Within PBE+U, tetragonal Rb2Mn3O7 in P-421m, No. 113 is found to have a V/N of 18.6 Å3/atom.
Within PBE+U, tetragonal Li2NiOF2 in P4/nmm, No. 129 is found to have a V/N of 8.8 Å3/atom.
Within PBEsol, Pb2ZrSnO6 in Pmm2 is found to have a V/N of 14.1 Å3/atom.
antifluorite lithium telluride in Fm-3m, No. 225 was studied in PBE, where its V/N equals 23.0 Å3/atom. Experimentally, it has a volume of 22.93 Å³/atom (diffraction).